First-principles data

| Formula | Symmetry | Case | Method | Remark | Result | lab value |
|---|---|---|---|---|---|---|
| Li2W2O7 | P-1 | - | HSE06 hybrid DFT | - | volume 12.4 Å³/atom | volume 12.26 Å³/atom (diffraction) |
| Sr2Mg(BO3)2 | C2/m | - | HSE06 hybrid DFT | - | computed least direct gap 6.59 eV | optical gap 7.21 eV (single crystal, UV cut-off edge in transmission) |
| wurtz-stannite Cu2MgSiSe4 | - | temperature: 600, carriers: holes, doping: 19 | AMSET, without screening, in r²SCAN with spin-orbit coupling | - | mobility of holes at 600 K by AMSET 11 cm²/(V s); Seebeck coefficient with 10¹⁹ holes per cm³ at 600 K by AMSET 430 μV/K; peak power factor with holes at 600 K by AMSET 8.9 μW/(cm K²) | - |
| Pd2Au | Immm, no. 71 | - | r²SCAN, with independent particles | - | film's extinction coefficient k at 248 nm 1.83; film's refractive index n at 248 nm 1.35 | - |
| YZrF7 | P21 | - | DD-RSH-CAM with spin-orbit coupling | - | computed band gap 12.80 eV | - |
| β-calcium pentafluoroaluminate | - | - | r2SCAN meta-GGA | - | bulk modulus 69 GPa | - |
| CaSnTeO6 | P312 | - | QSGW with the vertex | - | band gap by QSGW with the vertex 6.16 eV; least direct gap by QSGW with the vertex 6.42 eV | - |
| Na2MgTl | F-43m, no. 216 | - | r²SCAN, for the best-conducting or the mean polarisation | above a zero of ε1 at 1.20 eV that is too damped to count | energy of the lowest plasmon for the best-conducting or the mean polarisation 9.27 eV | - |
| LiSiS2 | P2/m | - | strained cells' levels (r²SCAN, without spin-orbit coupling) | - | electrons' deformation potential 6.3 eV | - |
| Cs3BAsP | Cc, no. 9 | - | r2SCAN meta-GGA | - | magnetic moment 0.00 μB/atom | - |
| two-layer pseudowollastonite (monocalcium silicate) | - | - | r2SCAN meta-GGA | - | bulk modulus 89 GPa | bulk modulus 76 GPa (single crystal, single-crystal XRD in diamond anvil cell to 13.6 GPa) |
| K2CdSnO4 | C2, no. 5 | - | r2SCAN meta-GGA | - | bulk modulus 40 GPa | - |
| Pr3Cu4Si4(114) slab | Immm, no. 71 | - | r2SCAN meta-GGA | - | surface energy 1.31 J/m2 | - |
| Ba4Cu3Mn2O4S4 | Ibam, no. 72 | - | r2SCAN meta-GGA | - | formation energy -1.84 eV/atom | - |
| CuGa2AsS2 | I-4m2, no. 119 | - | HSE06 hybrid DFT | - | volume 20.3 Å³/atom | - |
| Tl2PbO4(311) slab | Fd-3m, no. 227 | - | r2SCAN meta-GGA | perhaps lowered by a distortion | surface energy 0.55 J/m2 | - |
| K12Au5Bi | Immm, no. 71 | - | Meep, on r²SCAN | - | contrast of the mask's dense lines 96.7 %; mask's difference in best focus between two pitches 18.8 nm | - |
| MnAs2O6 | P-31m | - | Boltzmann equation in the hybrid HSE06 | - | share of the lattice thermal conductivity that is tunnelling between modes at 300 K by the Boltzmann equation in HSE06 2.19 %; mean width of the phonons, as a share of their frequency, in HSE06 at 300 K 1.0 % | - |
| HfZn | Pm-3m, no. 221 | - | r²SCAN+rVV10 | - | shear modulus 57 GPa; Young's modulus 150 GPa | - |
| chalcopyrite magnesium silicon arsenide | I-42d, no. 122 | - | HSE06 with spin-orbit coupling where it matters, at 300 K | - | density-of-states mass of the electrons in HSE06 0.34 mₑ | - |
| ScV3O9 | C2/c, no. 15 | - | Meep, on r²SCAN+U with the gap of HSE06 | - | wire-grid extinction ratio at 193 nm 19.5 dB; wire-grid transmittance at 193 nm 29 % | - |
| BaPdSn3(101) slab | I4mm, no. 107 | - | r2SCAN meta-GGA | - | surface energy 0.72 J/m2 | - |
| CuNbO3 | C2/m, no. 12 | - | r²SCAN+rVV10 | - | magnetic moment 0.00 μB/atom | - |
| Sc4O4TeS2(100) slab | Amm2, no. 38 | - | r2SCAN meta-GGA | - | ionization potential 3.90 eV | - |